selenium [No. 152], uniaxial strain ∥ [0001]: +0.5% by PBE+D3(BJ) => volume 24.5 Å³/atom; vs expt.: unstrained Se (P3221): volume = 27.10 Å³/atom (diffraction)
Mg2AsI [No. 160], under biaxial strain of +1.5% in the (0001) plane by PET-OMAD-S (machine-learned potential) => volume 31.8 Å³/atom
Zr2Pd3AlCl2 [I-4m2] by PBE+D3(BJ) => volume 19.9 Å³/atom
Ga3AlO6 [No. 8] by PBEsol => volume 10.2 Å³/atom
LiAc4HgGe2 [R-3m], +3% uniaxial strain along [0001] by PET-MAD-S 1.6 (machine-learned potential) => volume 30.7 Å³/atom
BaMn2As2 [I4/mmm], +1% biaxial strain in the (110) plane by PBEsol => volume 21.2 Å³/atom
MoCoSi4 [No. 166], under 1.5 GPa pressure by PET-OMat-S (machine-learned potential) => volume 14.2 Å³/atom
KMgBiH6 [No. 156] by MACE-MPA-0 (machine-learned potential) => volume 17.7 Å³/atom
Ge5C3 [No. 156], under 12 GPa pressure by GFN1-xTB (tight binding) => volume 13.4 Å³/atom
CdHgZnSe3 [Imm2] by PET-OMat-S (machine-learned potential) => volume 28.0 Å³/atom
HgZn3S3Te [No. 8], uniaxial strain ∥ [001]: +1.5% by Stillinger-Weber (force field) => volume 23.2 Å³/atom
PdNiGe2 [No. 31], uniaxial strain ∥ [001]: +1% by PBEsol => volume 14.6 Å³/atom